Simulation summary

cubic CsPbBr3 (Pm-3m) by PBE => directionally averaged hole effective mass (harmonic mean) 0.180 mₑ [observed: CsPbBr3 (Pnma): hole mass 0.26 m_e (angle-resolved photoelectron spectroscopy)]